Simulation summary

NaCuO in I4/mmm, -1.5% uniaxial strain along [100] by DFT (PBE) → energy relative to the unstrained cell 0.764 meV/atom, uniaxial stress, positive in tension -0.954 GPa
FePtNi2 in Pmmm, +0.8% biaxial strain in the (001) plane by MACE-MPA-0 (machine-learned potential) → volume 12.7 Å³/atom
WTe2, sheet by DFT-LDA → calculated band gap 1.20 eV
ordered Hf0.5Zr0.5SiO4 in C222, No. 21, +1% uniaxial strain along [100], other dimensions held by HSE06@PBE → calculated smallest direct gap 5.499 eV
ordered MgSe0.5Te0.5 in R3m, No. 160 by r2SCAN meta-GGA (remark: without LO-TO splitting) → highest zone-center phonon frequency 300 cm-1
zinc-blende Si0.5Ge0.5, at 6 GPa by GFN1-xTB (tight binding) → volume 21.7 Å³/atom
1T-TiSe2 in P-3m1, No. 164 by PBE+D3(BJ) → density of states within about 0.2 eV of the Fermi level 0.313 states/eV per atom, mean Fermi velocity 4.194 10⁵ m/s
SrPbNF in R3m, No. 160 by DFT (PBE) → mean electron effective mass 0.27 m_e
InB3Sb4 in R3m, No. 160 by DFT (PBE) → formation energy 0.38 eV/atom
Mn5B2Si in I4/mcm, No. 140 by vdW-DF → density of states within about 0.4 eV of the Fermi level 0.804 states/eV per atom, spin polarisation near the Fermi level 28.80 %, largest spin moment on one atom 1.763 μB
lanthanum lutetium aluminum oxide (LaLuAl2O6) in P4/mmm, No. 123 by DFT (PBEsol) → volume 10.3 Å³/atom
zirconium chloride (ZrCl4) in P2/c, No. 13, +2.4% shear strain between [001] and [010] by PBE+D3(BJ) → energy relative to the unstrained cell 0.482 meV/atom, shear stress 0.254 GPa
thorium chromium boride (ThCr2B6) in Immm, No. 71 by r2SCAN meta-GGA → longest distance from Th to its first shell of neighbours 3.522 Å
L21 GaMnCo2 by CHGNet 0.3.0 (machine-learned potential) → longitudinal speed of sound in a polycrystal 5.372 km/s, transverse speed of sound in a polycrystal 2.280 km/s, elastic Debye temperature 338.1 K; vs measured: Debye temperature = 360 K (L21 full Heusler, single crystal, calorimetric, specific heat)
ordered NiPtGe0.5Si1.5 in Pm, No. 6 by r2SCAN meta-GGA (remark: doubtful: it includes the strain energy of another functional's geometry) → formation energy -0.51 eV/atom
Th3Si2 in P4/mbm, +1% biaxial strain in the (100) plane by DFT (PBEsol) → lowest optical phonon at the zone centre (negative if imaginary) 63.80 cm⁻¹
ordered MoS1.5Se0.5 in R3m, No. 160, -3% biaxial strain in the (0001) plane by PBE+D3(BJ) → energy relative to the unstrained cell 28.40 meV/atom, mean in-plane stress, positive in tension -8.806 GPa
tin tungsten oxide (SnWO5) in Pmn2_1, No. 31, -3% uniaxial strain along [100] by DFT (PBE) → hole mass (harmonic mean over directions) 2.388 m_e, energy relative to the unstrained cell 9.719 meV/atom, uniaxial stress, positive in tension -6.935 GPa
GeSi11 in P3m1, No. 156, on the lattice of SnSi11 by GFN1-xTB (tight binding) → calculated smallest direct gap 1.124 eV
strontium zinc hydride (SrZnH4) in P4/mmm, No. 123 by MACE-MPA-0 (machine-learned potential) → formation energy -0.01 eV/atom
GaAlN2 in P3m1, P3m1 order with 50% unlike pairs by PBE+D3 → energy relative to the P3m1 order with 17% unlike pairs 0.120 meV/atom
CuSn3O4 in P4mm, +2% biaxial strain in the (001) plane by rev-vdW-DF2 → volume 17.0 Å³/atom
titanium molybdenum nitride (Ti3MoN2) in Imm2, No. 44 by DFT-LDA → volume 11.9 Å³/atom
TaNb3N4 in Pmm2 by DFT (PBE) → formation energy -1.14 eV/atom